DFT-r2SCAN gives K3NaLi4S4 (space group P-43m, No. 215) (remark: doubtful: it includes the strain energy of another functional's geometry) a ΔEf of -1.17 eV atom⁻¹.

DFT-PBEsol gives AgCuSn (space group I4/mmm, No. 139) a density ρ of 9.194 g/cm³, an average nearest-neighbour interatomic distance of 2.613 angstrom, a unit cell dimension a of 3.977 angstrom, a c lattice constant of 13.25 angstrom and a mean distance d_avg of the 9 nearest atoms from the Cu site of 2.744 angstrom.

SevenNet-0 (machine-learned potential) gives Pt7PdGeSi7 (space group Pm, No. 6) a lowest zone-center optical phonon frequency (negative if imaginary) of 10.27 cm-1.

As measured, AgI (P6mm) has a volume of 34.45 Å³/atom (diffraction). GFN1-xTB (tight binding) predicts that AgI (space group Fm-3m) has a mean atomic volume of 28.9 Å³/atom.